First-principles data

At the DFT-PBEsol level, tetragonal TiZrGe [#129] shows a transverse speed of sound in a polycrystal of 3.249 km/s and an elastic Debye temperature of 414.3 K.
At the r2SCAN+rVV10 level, tetragonal Cu₅Co [#123] (same cell size and shape as CoPt₅) shows a density of states within about 0.2 eV of the Fermi level of 0.469 states/eV per atom, a spin polarisation near the Fermi level of -28.29 % and a largest spin moment on one atom of 2.184 μB.
At the GW (G0W0@r2SCAN) level, hexagonal CaSrNCl [#186] shows a calculated smallest direct gap of 3.733 eV.
At the optB86b-vdW level, Ti2Mo2S5Te3 [P3m1] (+2.25% uniaxial strain along [1-100]) shows a density of states within about 0.4 eV of the Fermi level of 0.471 states/eV per atom.
At the GW (G0W0@r2SCAN) level, monoclinic ordered BaSi₀.₅Ge₀.₅O₃ [#4] shows a calculated band gap of 6.53 eV.
As measured, Co4N (Pm-3m) has an ordered moment of 1.43 μB (film, for Co, 300 K, XMCD). At the WC level, antiperovskite Co₄N (+2% strain applied along the [111] axis) shows a density of states within about 0.2 eV of the Fermi level of 1.354 states/eV per atom, a spin polarisation near the Fermi level of -79.58 % and a largest spin moment on one atom of 1.914 μB.
At the DFT-PBEsol level, rhombohedral Lu₄Ba₃O₉ [#146] (+1.5% strain along [1-100], no Poisson relaxation) shows a lowest optical phonon at the zone centre (negative if imaginary) of 32.65 cm⁻¹, a mean electronic relative permittivity of 4.383 and a long-wavelength refractive index (mean over directions) of 2.094.
According to r2SCAN+SOC, Zr2CTe [P63/mmc] (on the lattice of Zr2BTe) has a density of states within about 0.2 eV of the Fermi level of 0.261 states/eV per atom.
According to DFT-HSE06, rhombohedral Ir₃CoW₂ [#166] (same cell size and shape as Nb₂CoIr₃) has a net magnetic moment of 0.26 μB/atom.
In the lab, Au5Sr (P6/mmm) shows a volume of 21.10 Å³/atom (diffraction). According to optB88-vdW, cubic Au₅Sr [#216] has a volume of 21.0 Å³/atom.
At the DFT-PBEsol level, AgAlTe2 [I-42d] shows a formation energy of -0.30 eV/atom.
At the SG4 level, monoclinic In₅N₂PAs₂ [#8] shows a calculated band gap of 0.00 eV.